Relaxed structures from a DFT study of P on Be's site in BeO (P63mc)

They can include metastable forms, forms that only their symmetry keeps from distorting, and reference structures, such as a clean host or a free molecule. Many lattices were held, and may come from another functional.

A supercell with the defect (35 Be, 36 O and 1 P atoms, charge +1), relaxed in r2SCAN:
72
Lattice="8.0785 0 0 4.0393 6.9962 0 0 0 8.7474" pbc="T T T"
Be 9.486 3.899 0.026
Be 10.791 6.159 0.026
Be 5.334 1.613 0.053
Be 6.655 3.902 0.053
P 8.147 1.515 0.166
O 2.658 1.552 1.621
O 4.005 3.906 1.638
O 5.37 6.25 1.621
O 8.068 6.224 1.646
O 5.323 1.579 1.68
O 6.679 3.928 1.68
O 9.388 3.891 1.657
O 10.748 6.248 1.656
O 7.845 1.689 1.782
Be 1.406 0.743 2.208
Be 4.003 0.777 2.183
Be 2.673 3.114 2.177
Be 5.337 3.137 2.218
Be 4.024 5.456 2.177
Be 6.714 5.473 2.183
Be 9.403 5.454 2.199
Be 6.581 0.764 2.284
Be 8.014 3.246 2.285
O 1.334 0.784 3.81
O 4.035 0.776 3.82
O 2.68 3.124 3.813
O 4.019 5.445 3.813
O 6.731 5.445 3.82
O 9.418 5.445 3.842
O 6.707 0.776 3.88
O 5.368 3.119 3.851
O 8.067 3.131 3.88
Be 2.71 1.576 4.336
Be 5.375 6.193 4.336
Be 5.358 1.568 4.39
Be 8.081 1.553 4.369
Be 4.023 3.896 4.37
Be 6.707 3.903 4.39
Be 9.43 3.898 4.381
Be 8.069 6.224 4.375
Be 10.764 6.208 4.381
O 2.758 1.587 5.932
O 5.39 6.146 5.932
O 8.119 1.531 6.036
O 5.411 1.557 6.034
O 4.036 3.888 6.023
O 6.742 3.863 6.034
O 9.421 3.88 6.041
O 8.087 6.213 6.026
O 10.775 6.224 6.041
Be 1.484 0.697 6.441
Be 6.753 0.783 6.466
Be 2.704 3.096 6.537
Be 8.084 3.088 6.466
Be 4.056 5.438 6.537
Be 4.055 0.77 6.558
Be 5.38 3.112 6.558
Be 6.745 5.431 6.558
Be 9.428 5.439 6.558
O 1.857 0.482 7.89
O 4.176 0.764 8.214
O 2.686 3.083 8.201
O 5.367 3.12 8.227
O 6.811 5.329 8.214
O 9.461 5.42 8.22
O 4.058 5.46 8.201
O 6.753 0.858 8.284
O 8.018 3.051 8.284
Be 2.767 1.481 8.671
Be 4.025 3.895 8.738
Be 5.486 6.191 8.671
Be 8.105 6.203 8.74

A supercell with the defect (95 Be, 96 O and 1 P atoms, charge +1), relaxed in r2SCAN:
192
Lattice="10.7714 0 0 5.3857 9.3283 0 0 0 13.1211" pbc="T T T"
Be 5.424 1.559 0.007
Be 6.696 3.907 0.008
Be 12.189 3.908 0.031
Be 8.094 6.182 0.007
Be 10.78 6.21 0.007
Be 13.475 6.212 0
Be 12.13 8.548 0.007
Be 14.828 8.479 0.031
P 10.809 1.533 0.141
Be 7.982 1.611 0.052
Be 9.327 3.942 0.052
O 2.673 1.544 1.625
O 4.018 3.887 1.648
O 5.375 6.236 1.648
O 6.732 8.573 1.625
O 9.426 8.55 1.644
O 5.374 1.564 1.662
O 8.011 1.573 1.683
O 6.705 3.902 1.662
O 9.375 3.936 1.683
O 12.091 3.884 1.662
O 8.064 6.224 1.662
O 10.765 6.22 1.659
O 13.456 6.223 1.65
O 12.113 8.555 1.659
O 14.799 8.575 1.662
O 10.544 1.686 1.764
Be 1.436 0.726 2.221
Be 4.041 0.774 2.178
Be 6.685 0.778 2.214
Be 2.686 3.102 2.189
Be 5.366 3.117 2.197
Be 8.032 3.137 2.229
Be 4.033 5.445 2.187
Be 6.716 5.455 2.197
Be 9.401 5.483 2.214
Be 12.114 5.461 2.201
Be 5.389 7.784 2.189
Be 8.083 7.774 2.178
Be 10.766 7.777 2.191
Be 13.446 7.768 2.201
Be 9.276 0.76 2.282
Be 10.712 3.248 2.282
O 1.329 0.788 3.823
O 4.027 0.782 3.829
O 2.681 3.111 3.834
O 5.375 3.115 3.842
O 4.032 5.446 3.834
O 6.722 5.449 3.842
O 12.113 5.447 3.842
O 5.379 7.784 3.834
O 8.069 7.783 3.829
O 10.767 7.776 3.839
O 13.458 7.775 3.842
O 6.717 0.779 3.854
O 9.393 0.778 3.875
O 8.064 3.118 3.861
O 10.755 3.138 3.875
O 9.416 5.455 3.854
Be 2.692 1.563 4.377
Be 5.372 1.56 4.38
Be 8.049 1.565 4.41
Be 10.754 1.564 4.39
Be 4.033 3.892 4.374
Be 6.714 3.897 4.388
Be 9.401 3.907 4.41
Be 12.12 3.9 4.394
Be 5.378 6.221 4.374
Be 8.067 6.228 4.38
Be 10.766 6.227 4.386
Be 13.461 6.22 4.381
Be 6.725 8.547 4.377
Be 14.8 8.542 4.394
Be 9.42 8.553 4.37
Be 12.108 8.551 4.386
O 2.693 1.555 6.016
O 5.386 1.556 6.023
O 8.074 1.558 6.044
O 10.77 1.555 6.026
O 4.038 3.889 6.019
O 6.728 3.889 6.031
O 9.42 3.888 6.044
O 12.117 3.89 6.031
O 5.383 6.218 6.019
O 8.077 6.217 6.023
O 10.772 6.218 6.031
O 13.463 6.219 6.028
O 9.428 8.548 6.013
O 12.118 8.55 6.031
O 14.807 8.55 6.031
O 6.732 8.55 6.016
Be 4.047 0.772 6.549
Be 8.087 7.77 6.549
Be 1.352 0.774 6.552
Be 6.729 0.775 6.567
Be 9.425 0.776 6.564
Be 2.697 3.115 6.552
Be 5.383 3.11 6.561
Be 8.072 3.114 6.572
Be 10.773 3.111 6.564
Be 4.04 5.441 6.56
Be 6.731 5.444 6.561
Be 9.425 5.446 6.567
Be 12.12 5.445 6.566
Be 5.384 7.768 6.552
Be 10.773 7.773 6.562
Be 13.463 7.771 6.566
O 1.363 0.768 8.195
O 4.063 0.767 8.187
O 6.746 0.773 8.215
O 9.439 0.774 8.222
O 2.702 3.118 8.191
O 5.391 3.108 8.21
O 8.084 3.107 8.22
O 10.781 3.099 8.222
O 4.044 5.439 8.211
O 6.737 5.438 8.21
O 9.436 5.432 8.215
O 12.125 5.437 8.218
O 5.383 7.762 8.191
O 8.1 7.759 8.187
O 10.784 7.767 8.213
O 13.472 7.77 8.218
Be 10.801 1.537 8.726
Be 2.73 1.559 8.7
Be 5.398 1.551 8.74
Be 8.083 1.554 8.737
Be 4.048 3.886 8.74
Be 6.733 3.886 8.745
Be 9.428 3.882 8.737
Be 12.133 3.884 8.731
Be 5.39 6.211 8.74
Be 8.088 6.21 8.74
Be 10.779 6.214 8.747
Be 13.472 6.214 8.746
Be 6.746 8.516 8.7
Be 9.436 8.544 8.736
Be 12.125 8.546 8.747
Be 14.821 8.539 8.731
O 2.769 1.579 10.307
O 6.749 8.472 10.307
O 10.818 1.528 10.42
O 5.421 1.553 10.389
O 8.107 1.552 10.408
O 4.05 3.888 10.397
O 6.743 3.88 10.4
O 9.441 3.863 10.408
O 12.12 3.871 10.407
O 5.389 6.208 10.397
O 8.098 6.188 10.389
O 10.783 6.205 10.404
O 13.471 6.215 10.406
O 9.445 8.539 10.391
O 12.136 8.547 10.404
O 14.825 8.557 10.407
Be 1.501 0.688 10.826
Be 9.45 0.777 10.833
Be 10.785 3.088 10.833
Be 4.076 0.767 10.924
Be 6.747 0.772 10.929
Be 2.715 3.09 10.905
Be 5.395 3.104 10.925
Be 8.077 3.111 10.933
Be 4.05 5.436 10.93
Be 6.742 5.437 10.925
Be 9.437 5.432 10.929
Be 12.127 5.435 10.928
Be 8.106 7.747 10.924
Be 5.414 7.765 10.905
Be 10.788 7.764 10.929
Be 13.475 7.769 10.928
O 1.87 0.476 12.279
O 4.187 0.765 12.582
O 6.769 0.777 12.591
O 2.687 3.079 12.574
O 5.388 3.113 12.587
O 8.051 3.126 12.608
O 4.043 5.44 12.589
O 6.731 5.438 12.587
O 9.444 5.41 12.591
O 12.127 5.415 12.593
O 8.164 7.652 12.582
O 10.815 7.749 12.585
O 5.41 7.794 12.574
O 13.492 7.78 12.593
O 9.403 0.865 12.659
O 10.685 3.085 12.659
Be 2.791 1.473 13.042
Be 6.851 8.507 13.042
Be 4.042 3.876 13.115
Be 5.396 6.221 13.115
Be 9.465 8.527 13.099

A supercell with the defect (35 Be, 36 O and 1 P atoms, charge +1), relaxed in HSE06 with r2SCAN's correction to the forces for the k-mesh:
72
Lattice="8.0527 0 0 4.0263 6.9738 0 0 0 8.7199" pbc="T T T"
Be 9.463 3.88 0.027
Be 10.766 6.136 0.027
Be 5.331 1.602 0.054
Be 6.646 3.88 0.054
P 8.136 1.502 0.161
O 2.66 1.542 1.616
O 4.003 3.887 1.634
O 5.363 6.224 1.616
O 8.053 6.198 1.641
O 5.319 1.569 1.676
O 6.669 3.907 1.676
O 9.369 3.873 1.653
O 10.725 6.222 1.653
O 7.839 1.673 1.771
Be 1.403 0.74 2.201
Be 3.997 0.771 2.177
Be 2.672 3.101 2.171
Be 5.328 3.123 2.212
Be 4.019 5.434 2.171
Be 9.381 5.433 2.194
Be 6.7 5.452 2.177
Be 6.57 0.758 2.277
Be 7.997 3.23 2.277
O 1.337 0.778 3.801
O 4.03 0.77 3.808
O 2.678 3.111 3.802
O 5.358 3.106 3.841
O 4.014 5.424 3.802
O 6.717 5.424 3.808
O 9.395 5.424 3.832
O 6.694 0.771 3.87
O 8.048 3.117 3.87
Be 2.711 1.564 4.321
Be 5.369 6.168 4.321
Be 8.065 1.542 4.36
Be 5.351 1.557 4.378
Be 4.02 3.877 4.358
Be 6.696 3.885 4.378
Be 9.41 3.879 4.369
Be 8.053 6.198 4.362
Be 10.74 6.183 4.369
O 2.759 1.576 5.914
O 5.383 6.121 5.914
O 5.403 1.546 6.016
O 8.105 1.519 6.022
O 6.731 3.845 6.016
O 4.034 3.87 6.005
O 9.402 3.862 6.024
O 8.072 6.187 6.008
O 10.751 6.198 6.024
Be 1.487 0.691 6.419
Be 4.047 0.765 6.539
Be 6.738 0.776 6.451
Be 2.702 3.082 6.518
Be 5.37 3.099 6.539
Be 8.065 3.076 6.451
Be 4.051 5.418 6.518
Be 6.73 5.412 6.539
Be 9.405 5.419 6.539
O 1.861 0.476 7.866
O 4.17 0.759 8.19
O 2.684 3.069 8.177
O 5.356 3.107 8.201
O 6.797 5.308 8.19
O 4.053 5.44 8.177
O 9.437 5.4 8.195
O 6.74 0.854 8.263
O 7.999 3.036 8.263
Be 2.772 1.471 8.646
Be 5.48 6.162 8.646
Be 4.021 3.877 8.711
Be 8.088 6.178 8.713

A supercell with the defect (35 Be, 36 O and 1 P atoms, charge +1), relaxed in PBEsol with r2SCAN's correction to the forces for the k-mesh:
72
Lattice="8.0834 0 0 4.0417 7.0004 0 0 0 8.7516" pbc="T T T"
Be 9.498 3.893 0.024
Be 10.807 6.162 0.024
Be 5.359 1.603 0.05
Be 6.679 3.891 0.05
P 8.201 1.487 0.163
O 2.667 1.549 1.621
O 4.02 3.901 1.639
O 5.381 6.248 1.621
O 8.083 6.222 1.646
O 5.341 1.573 1.678
O 6.697 3.922 1.678
O 9.405 3.888 1.658
O 10.766 6.245 1.658
O 7.873 1.676 1.806
Be 1.389 0.754 2.209
Be 4.011 0.774 2.184
Be 2.682 3.115 2.178
Be 5.351 3.134 2.218
Be 4.033 5.454 2.178
Be 6.724 5.474 2.184
Be 9.417 5.453 2.201
Be 6.596 0.76 2.288
Be 8.029 3.243 2.288
O 1.342 0.782 3.819
O 4.044 0.774 3.821
O 2.688 3.124 3.815
O 4.028 5.445 3.816
O 6.742 5.445 3.821
O 9.431 5.445 3.846
O 6.717 0.772 3.889
O 5.38 3.117 3.854
O 8.079 3.132 3.889
Be 2.72 1.57 4.335
Be 5.389 6.192 4.335
Be 5.372 1.562 4.395
Be 8.092 1.55 4.377
Be 4.037 3.892 4.373
Be 6.722 3.9 4.395
Be 9.446 3.895 4.387
Be 8.084 6.222 4.377
Be 10.781 6.206 4.387
O 2.769 1.581 5.938
O 5.404 6.145 5.938
O 8.135 1.525 6.041
O 5.422 1.552 6.04
O 4.05 3.884 6.026
O 6.756 3.861 6.04
O 9.441 3.877 6.046
O 8.102 6.211 6.028
O 10.793 6.219 6.046
Be 1.483 0.7 6.43
Be 6.764 0.778 6.483
Be 2.713 3.095 6.542
Be 8.097 3.088 6.483
Be 4.065 5.437 6.542
Be 4.062 0.768 6.56
Be 5.391 3.11 6.562
Be 6.755 5.433 6.56
Be 9.441 5.439 6.562
O 1.836 0.496 7.9
O 4.177 0.761 8.218
O 2.698 3.082 8.206
O 5.381 3.116 8.229
O 6.819 5.337 8.218
O 9.471 5.422 8.224
O 4.069 5.458 8.206
O 6.769 0.844 8.277
O 8.043 3.051 8.277
Be 2.785 1.486 8.684
Be 4.04 3.89 8.743
Be 5.494 6.179 8.684
Be 8.119 6.202 8.746
